[PET-MAD-S 1.6 (machine-learned potential)] nisbite (NiSb2), +1.6% biaxial strain in the (010) plane: volume = 21.6 Å³/atom; vs experiment: unstrained NiSb2 (Pnnm): volume = 19.00 Å³/atom (diffraction)
[rigid-ion Morse (force field)] wurtzite ZnO in P63mc, -1.5% biaxial strain in the (11-20) plane: volume = 11.5 Å³/atom; vs experiment: unstrained ZnO (P63mc): volume = 11.80 Å³/atom (diffraction)
[rVV10] C3PbSi3Sn in P3m1: volume = 15.6 Å³/atom
[PBE] Co3NiSi8 in Cmmm: volume = 13.0 Å³/atom
[rev-vdW-DF2] Se2Te2VW in P3m1: volume = 22.8 Å³/atom
[PBEsol] TiZrN2 in P4/mmm: volume = 10.7 Å³/atom
[SevenNet-l3i5 (machine-learned potential)] RbNaSe in F-43m: volume = 36.5 Å³/atom
[PET-MAD-S 1.6 (machine-learned potential)] rhombohedral La2Ni7, +1% biaxial strain in the (0001) plane: volume = 14.8 Å³/atom; vs experiment: unstrained La2Ni7 (P63/mmc): volume = 15.12 Å³/atom (diffraction)